Computed values

When BaIrGa6 (space group P4/mmm) is calculated with DFT (r2SCAN), the volume is 20 Å³/atom.
We ran DFT (r2SCAN) on Zn3MoZr4 (space group Im-3m) and found that its volume is 18 Å³/atom.
We ran DFT (r2SCAN) on MgBa2O3 (space group P-3m1) and found that its volume is 17 Å³/atom.
As measured, Nb6C5 (C2/m) has a volume of 12.00 Å³/atom (diffraction). We ran DFT (r2SCAN) on monoclinic Nb6C5 and found that its volume is 12 Å³/atom.
When CaI2 (space group P-3m1) is calculated with r²SCAN+rVV10, the volume is 40 Å³/atom.
We ran DFT (r2SCAN) on PbCaF4 (space group P4/mmm) and found that its volume is 15 Å³/atom.
We ran DFT (r2SCAN) on ZnCd2MgTe4 (space group I-4) and found that its volume is 33 Å³/atom.
We ran DFT (r2SCAN) on Ti8GeSi7 (space group P-1) and found that its volume is 15 Å³/atom.
When GaCoTc (space group I4mm) is calculated with DFT (r2SCAN), the volume is 13 Å³/atom.
When SrMg5Sb4 (space group P-3m1) is calculated with DFT (r2SCAN), the volume is 28 Å³/atom.
As measured, CaF2 (Fm-3m) has a volume of 13.59 Å³/atom (diffraction). We ran r²SCAN+rVV10 on CaF2 (space group Pnma) and found that its volume is 12 Å³/atom.
We ran DFT (r2SCAN) on AlMoGe (space group P3212) and found that its volume is 15 Å³/atom.